Computed values

With MACE-MPA-0 (machine-learned potential), we obtain for Nb3W5 [Pm, #6] a mean atomic volume of 17 Å³ per atom.
With SevenNet-0 (machine-learned potential), we obtain for ordered In0.25Ga0.5Al0.25P [I-42m, #121] a mean atomic volume of 22 Å³ per atom.
With MACE-MPA-0+D3(BJ) (machine-learned potential), we obtain for scheelite-type yttrium orthovanadate [I41/a, #88] (under biaxial strain of -3% in the (100) plane) a mean atomic volume of 12 Å³ per atom. Measurements on unstrained YVO4 (I41/amd) find a volume of 13.28 Å³/atom (diffraction).
With HISS, we obtain for BiSn6Au3Sb2 [C2/m, #12] (uniaxial strain ∥ [001]: +1.5%) a mean atomic volume of 26 Å³ per atom.
With PBEsol0, we obtain for ordered KIn0.5Ga0.5H2 [Amm2, #38] a mean atomic volume of 19 Å³ per atom.
Calculations on Zr2CO [R-3m, #166] (at 4 gigapascals) with PBEsol yield a mean atomic volume of 12 Å³ per atom.
Calculations on Ga2S2Te [Cc, #9] with SCAN+rVV10 yield a mean atomic volume of 25 Å³ per atom.
With BEEF-vdW, we obtain for Pb3BaSe4 [Cmmm, #65] a mean atomic volume of 33 Å³ per atom.
Calculations on ordered Ga0.2Sc0.8N [Imm2, #44] with PBEsol yield a mean atomic volume of 14 Å³ per atom.
With HISS+SOC, we obtain for GaZn2PdBa [Imm2, #44] (at 2 gigapascals) a mean atomic volume of 21 Å³ per atom.
With r2SCAN, we obtain for NiMg2O3 [Immm, #71] (uniaxial strain ∥ [100]: -1.5%) a mean atomic volume of 9 Å³ per atom.
Calculations on SnPbGe4 [Cm] with SOGGA yield a mean atomic volume of 27 Å³ per atom.
Calculations on bismuth oxyselenide (Bi2O2Se) [I4/mmm, #139] (at 5 gigapascals) with r2SCAN yield a mean atomic volume of 18 Å³ per atom. Experiment gives Bi2O2Se (I4/mmm) at ambient pressure a volume of 18.49 Å³/atom (diffraction).
Calculations on ordered MoSe1.5Te0.5 [P-6m2, #187] with SCAN+rVV10 yield a mean atomic volume of 22 Å³ per atom.
Calculations on Zn5S2SeTe2 [R3m] (+1% uniaxial strain along [1-100]) with MACE-MPA-0+D3(BJ) (machine-learned potential) yield a mean atomic volume of 24 Å³ per atom.
With SevenNet-0 (machine-learned potential), we obtain for IrTiP [F-43m, #216] (at 2 gigapascals) a mean atomic volume of 16 Å³ per atom.
With mBEEF, we obtain for YInS3 [Pnma] a mean atomic volume of 22 Å³ per atom.
Calculations on Mo2CuYO8 [P-1, #2] with r2SCAN yield a mean atomic volume of 13 Å³ per atom. As measured, Mo2CuYO8 (Pbca) has a volume of 14.91 Å³/atom (diffraction).
Calculations on ZrNi2Cu3 [P6/mmm] with HSE03 yield a mean atomic volume of 13 Å³ per atom.
Calculations on TiHf2Te6 [P-3m1, #164] (under biaxial strain of +2% in the (0001) plane) with HSE06+D3(BJ) yield a mean atomic volume of 28 Å³ per atom.
With r2SCAN, we obtain for GeSiCSn [R3m, #160] a mean atomic volume of 19 Å³ per atom.
Calculations on Ag2GeTe3 [Imm2] with PET-OMat-S (machine-learned potential) yield a mean atomic volume of 32 Å³ per atom.
Calculations on ScPtPd2 [P4/mmm] (at 10 GPa) with HSE06 yield a mean atomic volume of 15 Å³ per atom.
With r²SCAN+rVV10, we obtain for ordered Mg0.5Cd0.25Hg0.25Te [P3m1, #156] a mean atomic volume of 34 Å³ per atom.
With PBEsol, we obtain for Hg2SnTeSSe [P21, #4] (at 3 gigapascals) a mean atomic volume of 23 Å³ per atom.
Calculations on Ag2ZnPbSe4 [I-4] with PBEsol yield a mean atomic volume of 26 Å³ per atom.
With r2SCAN, we obtain for NbCoPtSi2 [I-4m2] a mean atomic volume of 14 Å³ per atom.
Calculations on IrSbTe [Pmn21, #31] with PBEsol yield a mean atomic volume of 23 Å³ per atom.
Calculations on Rb2ScInIBr5 [P1] with r²SCAN+D3(BJ)-ATM+SOC yield a mean atomic volume of 37 Å³ per atom.
Calculations on MoNb5 [Cmmm, #65] (uniaxial strain ∥ [010]: -3.6%) with MACE-MPA-0 (machine-learned potential) yield a mean atomic volume of 18 Å³ per atom.
With PET-MAD-S 1.6+D3(BJ) (machine-learned potential), we obtain for ordered BeZn1.5Cd0.5SeSTe [P1, #1] a mean atomic volume of 22 Å³ per atom.
With r²SCAN+SOC, we obtain for AcSBr [P4/nmm, #129] a mean atomic volume of 32 Å³ per atom.